DFT results

## Hf5Ga2C3 (space group C2/m, monoclinic), neutral C monovacancy (site 1 of 2), 30-atom cell, from the pure elements
MACE-MPA-0 (machine-learned potential) results
defect formation enthalpy ΔH_f: 2.9 eV

## Ru6Ge2Si (space group P-62m, hexagonal)
r²SCAN results
heat of formation: -0.1 eV/atom

## TlHSnF6 (space group P1, triclinic), neutral Tl monovacancy, 36-atom cell, from the pure elements
LDA results
remark: doubtful: it includes the strain energy of another functional's geometry
defect formation enthalpy ΔH_f: 4.0 eV

## SnSi3CGe3(010) surface (space group Amm2, orthorhombic), 12.3 Å film
r²SCAN results
remark: doubtful: it includes the strain energy of another functional's geometry
surface energy per unit area: 0.5 J/m2

## Al3Ga3N5P (space group P1, triclinic)
vdW-DF-cx results
remark: doubtful: it includes the strain energy of another functional's geometry
heat of formation: -0.8 eV/atom

## SnSb2Te4 (space group R-3m), Y substituting for Sb, 1 in 8
SevenNet-l3i5 (machine-learned potential) results
remark: doubtful: it includes the strain energy of another functional's geometry
energy of substitution: -3.0 eV

## Ta3GaC2 (space group P63/mmc), neutral Ta vacancy (3-fold site), 48-atom cell
r²SCAN+SOC results
average DOS within approximately ±0.4 eV of the Fermi level: 0.255 states/eV per atom

## monoclinic copper germanium sulphide (space group Cc, monoclinic)
LDA results
theoretical E_g: 0.4 eV
expt.: band gap = 1.59 eV (exciton photoluminescence)

## La2IrNi4Sb3 (space group P-4m2, tetragonal)
GGA-PBEsol results
heat of formation: -0.6 eV/atom

## BaAgGaGe2 (space group I-4m2), (100) surface, 9.2 Å film
r²SCAN results
surface energy per unit area: 0.7 J/m2

## Sr2Ni2GeSi (space group P4mm, tetragonal)
r²SCAN results
average DOS within approximately ±0.4 eV of the Fermi level: 0.689 states/eV per atom

## Rh2CoAl(11-20) surface (space group P3m1, trigonal), 4.0 Å film
r²SCAN results
mean nearest-neighbor separation: 2.411 Å
slab thickness d between the centres of the outermost atoms: 2.864 Å
shortest interatomic distance: 2.224 Å

## YBiO4(001) surface (space group P2/c, monoclinic), 8.2 Å film
HISS results
theoretical direct band gap: 3.454 eV

## Zn2Ge3O8 (space group C2/m)
HSE results
unit-cell parameter a: 9.841 Å
unit-cell edge length b: 5.691 Å
lattice constant c: 4.920 Å
crystallographic density D_x: 5.867 g/cm^3
mean nearest-neighbor separation: 1.885 Å
β (conventional cell): 101.7 °
expt.: Zn2Ge3O8 (ordered spinel, P4332): density = 5.72 g/cm³ (X-ray density)

## CdSbSe2I(110) surface (space group C2/m, monoclinic), 7.9 Å film
HISS+SOC results
ionization potential: 6.8 eV

## ScZrTe(100) surface (space group P4/nmm, tetragonal), 12.2 Å film
r²SCAN+SOC results
E_vac − E_F: 3.4 eV

## MgLaNi2P2 (space group P-3m1, trigonal), Al on the Mg site, 1 in 4
r²SCAN results
energy of substitution: 0.0 eV

## Sr3PbGe2Se8 (space group C2, monoclinic)
GGA-PBEsol results
directionally averaged hole effective mass (harmonic mean): 0.854 m_e
mixing energy relative to Sr2GeSe4 and Pb2GeSe4 in the Ama2 structure: 0.540 meV per atom

## MnCu2Zn6(010) surface (space group C2/m, monoclinic), 5.7 Å film
GGA-PBEsol results
remark: not the ground state
surface energy per unit area: 1.4 J/m2

## Sc4TiIr5(110) surface (space group P4/mmm, tetragonal), 6.5 Å film
GGA-PBEsol results
average DOS within approximately ±0.2 eV of the Fermi level: 0.672 states/eV per atom

## Sc5MoN6 (space group C2/m, monoclinic)
HSE results
remark: doubtful: it includes the strain energy of another functional's geometry
heat of formation: -1.8 eV/atom

## Ca2RuRhO6(110) surface (space group C2/m, monoclinic), 8.9 Å film
GGA-PBEsol results
remark: doubtful
mean nearest-neighbor separation: 1.982 Å
slab thickness d between the centres of the outermost atoms: 8.041 Å
shortest interatomic distance: 1.819 Å

## magnesium monoxide (MgO) (space group Ibam, orthorhombic), P on the O site (site 2 of 3), 1 in 24
HSE results
remark: doubtful
theoretical widest band gap in the vicinity of the Fermi level: 1.675 eV
expt.: undoped MgO (Fm-3m): band gap = 7.7 eV (direct, optical)

## KInSbH (space group R3m, rhombohedral), neutral Sb monovacancy, 52-atom cell
GGA-PBEsol results
remark: doubtful
total magnetic moment per cell: 0.480 μB
maximum site-projected spin moment: 0.009 μB